Calculated properties

monoclinic TiPtSe3Te (Cm), pressure: 1.5 GPa / vdW-DF-C09 / DOS within ~0.2 eV of EF: 0.249 states/eV per atom
trigonal MoSn4S8Se2 (P3m1) / rev-vdW-DF2 / DOS within ~0.4 eV of EF: 0.212 states/eV per atom
C4H20Cl6Ir2O6 (P-1), -1.5% uniaxial strain along [100] / HSE06+D3 / volume: 11.0 A^3/atom
PbNb6S16 (Amm2), at 1 GPa / r2SCAN+SOC / DOS within ~0.4 eV of EF: 0.289 states/eV per atom
cubic YbPt (Pm-3m), +1.2% (111) biaxial strain / DFT (r2SCAN) / strain energy per atom: 2.981 meV/atom / average in-plane stress (tensile positive): 1.826 GPa
Cd2TiO4 (P4322) / MACE-MPA-0 (machine-learned potential) (remark: without LO-TO splitting) / highest Γ-point phonon frequency: 646 1/cm
NbP2 (C2/m) / DFT (r2SCAN) / shortest P–neighbor distance in the first coordination shell: 2.199 Å / maximum distance from P to its first-shell neighbors: 2.897 Å
CuAgAl2S3Te (Cm) / rMS-RPBEl (remark: doubtful: it includes the strain energy of another functional's geometry) / formation energy from the elements: -0.56 eV/atom
trigonal RhSn4 (P3121), pressure: 1 GPa / DFT (r2SCAN) / DOS within ~0.4 eV of EF: 0.282 states/eV per atom
monoclinic BaZrTi2O7 (C2) / DFT-PBEsol / CBM effective mass: 2.10 m0
cubic LiGaC4N4 (P-43m) / DFT-PBEsol / bulk modulus B: 25 GPa
monoclinic InCu7O4 (C2/m) / vdW-DF-cx / CBM effective mass: 0.19 m0
trigonal SnCd3STe3 (P3m1), -0.8% (11-20) biaxial strain / DFT (r2SCAN) / strain energy per atom: 0.742 meV/atom / average in-plane stress (tensile positive): -0.364 GPa
orthorhombic SnGaBO4 (Pnma) / DFT (r2SCAN) / mass per unit volume: 5.149 g/cc / ⟨dNN⟩: 1.650 Å / a-axis length: 7.324 Å / length of lattice vector b: 5.857 Å / lattice parameter c: 7.917 Å / mean distance between the tin site and the 4 closest atoms: 2.244 Å [observed: a = 7.276 Å (X-ray powder Rietveld refinement, on the paper's own axes)]
rhombohedral NaSc2SbO6 (R3) / DFT-PBEsol / calculated VBM–CBM gap: 3.37 eV
monoclinic Pb2ZrSnO6 (Pm) / SevenNet-l3i5 (machine-learned potential) / volume: 14.8 A^3/atom
trigonal HfNbMo2N4 (P-3m1), P-3m1 ordering, 33% unlike pairs / DFT-PBEsol / volume: 10.3 A^3/atom
tetragonal Li2MgCdP2 (P-4m2) / DFT (r2SCAN) / Debye characteristic temperature from elastic data: 457.1 K
triclinic BaAg2SnSe3Te (P1), -1% (001) biaxial strain / DFT-PBEsol / strong-absorption edge at α = 10 × 10⁴ cm⁻¹: 1.582 eV / reflectance at 589 nm: 38.08 % / n(589 nm): 3.924 / imaginary refractive index (589 nm): 1.051 / n(193 nm): 1.416 / imaginary refractive index (193 nm): 2.005
orthorhombic MgGa2Te4 (Aem2) / PET-OMat-S (machine-learned potential) / transverse elastic wave velocity in the polycrystal: 1.748 km s⁻¹ / Debye characteristic temperature from elastic data: 179.6 K
trigonal CaLaPd2Pb2 (P-3m1) / MACE-MPA-0 (machine-learned potential) / volume: 25.0 A^3/atom
monoclinic Hf2Ti2Si3 (C2/m) / SOGGA / DOS within ~0.2 eV of EF: 0.619 states/eV per atom
tetragonal Mn2NiPd (P4/nmm) / PET-OMat-S (machine-learned potential) (remark: not the ground state; without LO-TO splitting) / highest Γ-point phonon frequency: 301 1/cm
rhombohedral Sc4RhCo2Hg (R-3m), +2.4% (0001) biaxial strain / DFT-PBEsol / a-axis length: 4.640 Å / lattice parameter c: 21.95 Å / mass per unit volume: 7.318 g/cc / ⟨dNN⟩: 2.639 Å / shortest Hg–neighbor distance in the first coordination shell: 2.859 Å / maximum distance from Hg to its first-shell neighbors: 3.261 Å
orthorhombic Pb2Sn4ZnCdTe8 (Fmmm) / DFT-PBEsol / formation energy from the elements: -0.28 eV/atom
monoclinic ZrTi3Co2Ni2Ge4 (Pm), pressure: 4.5 GPa / DFT-PBEsol / volume: 13.5 A^3/atom
tetragonal SrLi2Se2 (I41/amd) / hybrid DFT (HSE06) / mass per unit volume: 3.359 g/cc / ⟨dNN⟩: 2.552 Å / a-axis length: 6.245 Å / lattice parameter c: 13.15 Å / mean distance between the selenium site and the 2 closest atoms: 2.419 Å
tetragonal ScRuZn5 (P4/mmm), -2.4% (001) biaxial strain / r2SCAN+D3(BJ)-ATM / volume: 16.2 A^3/atom
orthorhombic BaZnInGa2 (Imm2) / DFT-PBEsol (remark: without LO-TO splitting) / highest Γ-point phonon frequency: 191 1/cm
monoclinic AgCuZn4 (C2/m) / hybrid DFT (HSE06) (remark: doubtful: it relaxed to a cell whose proportions differ from the given one's by over 8%) / calculated VBM–CBM gap: 0.00 eV
trigonal P2Se3 (P-3m1) / DFT (LDA) (remark: doubtful: the gap is so narrow that the bands may be crossed or inverted) / calculated smallest valence-to-conduction band gap at the same k-point: 0.278 eV
SnGe4SiN8 (Pm) / HSE06@PBE / calculated VBM–CBM gap: 3.35 eV